MgCd2HgSSe3 (Pm) was studied in r²SCAN, where its ΔH_f equals -0.81 eV/atom.

ZrTi2S4Se2 (P3m1, No. 156) (biaxial ε_∥ = +0.5%, (0001) plane) was studied in r2SCAN+D3(BJ), where its ε_zz (z normal to the (0001) plane) equals -0.248 %.

Within PBEsol, half-Heusler BiRhTi (remark: without LO-TO splitting) is found to have an ω_max(Γ) of 211 cm^-1.

Cu2MgSrSi2 (P-3m1, No. 164) was studied in HSE06, where its ΔH_f equals -0.27 eV/atom.

Within N12, AuRuMo (Fmm2, No. 42) is found to have a mean density of states in a window of roughly ±0.4 eV centred on E_F of 0.814 states/eV per atom.

TaCu (Cmmm) (on the lattice of TaAl) was studied in r²SCAN, where its bulk resistivity at room temperature equals 23.5 micro-ohm cm.

YInS2 (P63/mmc) was studied in LC-ωPBE, where its computed direct band gap equals 6.553 eV.

In the lab, LiZnP (F-43m) at ambient pressure shows a volume of 16.08 Å³/atom (diffraction). lithium zinc phosphide (F-43m, No. 216) (under 3 GPa) was studied in PET-MAD-S 1.6 (machine-learned potential), where its cell volume per atom equals 14.9 Å³/atom.

Within rVV10, Cu2SbPS8 (C2, No. 5) is found to have a cell volume per atom of 24.8 Å³/atom.

When Si0.5Ge0.5 (diamond-type random alloy, Fd-3m) is measured, the highest zone-centre phonon is 490 cm⁻¹ (film, 300 K, Raman scattering). Within r²SCAN, SiGe (Amm2) (+1.5% shear strain between [100] and [001]) (remark: without LO-TO splitting) is found to have an ω_max(Γ) of 480 cm^-1.

MgRuO4F (C2/m) was studied in HISS, where its highest spin magnetic moment among all atomic sites equals 0.451 μB.

Within GLLB-SC, antifluorite rubidium oxide is found to have a computed bandgap energy of 5.08 eV.